Simulation summary

Calculations on alpha-Zr (space group P6₃/mmc) ((0001) plane strained biaxially by -2.4%) with DFT (r2SCAN) yield an average volume per atom of 22.8 Å^3/atom. Measurements on unstrained Zr (P63/mmc) find a volume of 23.28 Å³/atom (diffraction).
Calculations on ScGaO3 (space group C2/m) with DFT (PBE) yield an average volume per atom of 11.4 Å^3/atom.
With AM05, we obtain for matlockite-type BaFCl (uniaxial strain ε = -0.5% along [110]) an average volume per atom of 23.5 Å^3/atom. When unstrained BaFCl (P4/nmm) is measured, the volume is 23.56 Å³/atom (diffraction).
Calculations on Ni₃Pt (space group Imm2) with DFT (PBEsol) yield an average volume per atom of 11.8 Å^3/atom.
Calculations on bcc Bi with AM05 yield an average volume per atom of 30.0 Å^3/atom. Experimentally, Bi (R-3m) has a volume of 35.38 Å³/atom (diffraction).
With DFT (r2SCAN), we obtain for CrB-type HfNi an average volume per atom of 15.9 Å^3/atom.
With rev-vdW-DF2, we obtain for Ge2SbInO5 (space group P3m1) an average volume per atom of 15.9 Å^3/atom.
Calculations on cotunnite-type SrH₂ (space group Pnma) with DFT (PBE) yield an average volume per atom of 14.9 Å^3/atom. When SrH2 (Pnma) is measured, the volume is 14.93 Å³/atom (293 K, diffraction).